* BaCoNiSb2 (I-4m2): r2SCAN formation energy -0.48 eV/atom
* C2Nb2Zr (Immm): MACE-MPA-0 (machine-learned potential) K_0 207 GPa
* GaPdRuZr (I-4m2): PBEsol calculated bandgap 0.00 eV
* Pb4ZnS3Se2 (I4mm): HSE06 formation energy -0.54 eV/atom
* rock-salt calcium telluride (Fm-3m), (001)-plane biaxial strain: -3.6%: PBEsol (remark: without LO-TO splitting) highest phonon wavenumber at q = 0 (without LO–TO splitting) 205 1/cm
* SrZn2AlSi (C2): r2SCAN density of states N(E) averaged over approximately E_F ± 0.4 eV 0.219 states/eV per atom
* Be4SO3 (Amm2), -2% biaxial strain in the (001) plane: r2SCAN calculated min. direct gap 3.362 eV
* Mg2Cd3Se3Te2 (R3m): HSE06 formation energy -0.91 eV/atom
* MnFe2Ga (Fm-3m): vdW-DF-cx (remark: not the ground state) formation energy -0.14 eV/atom
* Ag2AlLa (Fm-3m): r2SCAN density of states N(E) averaged over approximately E_F ± 0.2 eV 0.394 states/eV per atom, mean carrier speed at the Fermi energy 5.883 10⁵ m/s, free-carrier plasma energy averaged over all directions 4.078 eV, direction-averaged resistivity scaling figure of merit (ρ_0λ) 19.00 10⁻¹⁶ Ω m²
* Ca2F2S (P-3m1): HSEsol calculated min. direct gap 4.690 eV
* AlSc2Si2 (P4/mbm): PBEsol (remark: doubtful) density of states N(E) averaged over approximately E_F ± 0.2 eV 0.331 states/eV per atom
* CdMg2PtSr (I4mm): HSE06 density of states N(E) averaged over approximately E_F ± 0.2 eV 0.443 states/eV per atom
* zinc telluride (ZnTe) (F-43m), [001] axis strained by +2.4%, remaining dimensions unchanged: DD-RSH-CAM calculated min. direct gap 2.240 eV [measured: unstrained ZnTe (zincblende, F-43m): band gap 2.3 eV]
* monoclinic hafnia: r2SCAN (remark: without LO-TO splitting) highest phonon wavenumber at q = 0 (without LO–TO splitting) 782 1/cm [measured: highest zone-centre phonon 774 cm⁻¹ (monoclinic, highest Raman-active mode, Raman spectroscopy)]
* delafossite silver indium oxide (R-3m): PBEsol (remark: without LO-TO splitting) highest phonon wavenumber at q = 0 (without LO–TO splitting) 601 1/cm [measured: highest zone-centre phonon 614 cm⁻¹ (3-layer polytype, powder, Raman)]